With RPBE, we obtain for layered hexagonal AlN (11-20) [P63/mmc] (6.6 Å film) a VBM depth below vacuum of 4.76 eV. When AlN (P63mc) is measured, the ionisation energy is 9.5 eV (air-exposed epitaxial film, unchanged after sputter and anneal, synchrotron ARUPS). Calculations on ferroelectric NaNO2 (110) (15.2 Å film) with DFT (PBE) yield a VBM depth below vacuum of 5.73 eV. Calculations on a free-standing 2D crystal of Ge2SeS [Pmc21] (1 layer) with HSE06@PBE yield a VBM depth below vacuum of 4.90 eV. Measurements on Ge2SeS (alloy, Pnma) find an ionisation energy of 5.6 eV (XPS). Calculations on a free-standing 2D crystal of InSbTe3 [R3m] (1 layer) with revPBE+D3(BJ) (remark: doubtful) yield a VBM depth below vacuum of 5.11 eV. Calculations on Mg2Hg2S3Se (11-20) [R3m] (10.5 Å film) with DFT (PBE) yield a VBM depth below vacuum of 5.89 eV. Calculations on Mg2AsCl (11-20) [R3m] (6.5 Å film) with PBE+D3 yield a VBM depth below vacuum of 4.64 eV. With DFT (r2SCAN), we obtain for a (100)-oriented slab of ZnO (about 11 Å thick, with Cd for the outermost Zn) a VBM depth below vacuum of 5.50 eV. With revPBE, we obtain for wurtzite GaP (10-10) (13.3 Å film) a VBM depth below vacuum of 5.13 eV. Measurements on GaP (F-43m) find an ionisation energy of 6.01 eV. With DFT (PBEsol), we obtain for a (001) film of HfO2 (about 10 Å thick, with S for the outermost O) a VBM depth below vacuum of 7.01 eV. With LDA+U, we obtain for MgZnTe2 (100) [Pmn21] (8.9 Å film) a VBM depth below vacuum of 5.86 eV. With HSE06@PBE, we obtain for alpha-GeTe (11-20) [R3m] (8.4 Å film) a VBM depth below vacuum of 4.96 eV. With hybrid DFT (HSE06), we obtain for the (11-20) surface of delafossite LaCuO2 [R-3m] (7.7 Å film) a VBM depth below vacuum of 4.76 eV.